DFT results

Calculations on a (001) slab of clinopyroxene NaFeGe2O6 (10.5 Å thin film) with r²SCAN+rVV10 (remark: not the ground state) yield a largest single-site spin moment (m_max) of 3.979 Bohr magnetons.
Calculations on TiVO4 (space group Pmc2_1) with LDA yield a largest single-site spin moment (m_max) of 1.071 Bohr magnetons.
Calculations on YbMnSb2 (space group P4/nmm) with PBEsol (remark: 4f levels left out; 4f moments left out) yield a largest single-site spin moment (m_max) of 3.035 Bohr magnetons. When YbMnSb2 (orthorhombic Pnma) is measured, the ordered moment is 3.17 μB (single crystal, for Mn, single-crystal neutron diffraction).
Calculations on the (001) surface of wolframite-type FeVO4 (space group P2/c) (7.1 Å film) with r²SCAN (remark: not the ground state) yield a largest single-site spin moment (m_max) of 4.028 Bohr magnetons.
Calculations on a (110) film of CrZn4 (~13 Å thick ({210} of the parent cubic lattice), outermost Zn replaced by Cu) with HSE06 (remark: doubtful: the result may have an error that comes from the set-up or the analysis) yield a largest single-site spin moment (m_max) of 3.900 Bohr magnetons.
With BEEF-vdW, we obtain for monoclinic Na3VF6 a largest single-site spin moment (m_max) of 1.839 Bohr magnetons.
Calculations on K6MnTe4 (space group P6_3mc) with r²SCAN yield a largest single-site spin moment (m_max) of 4.520 Bohr magnetons.
Calculations on a (100) slab of CrSnO4 (space group I-4m2) (5.7 Å thin film) with HSE06 yield a largest single-site spin moment (m_max) of 2.155 Bohr magnetons.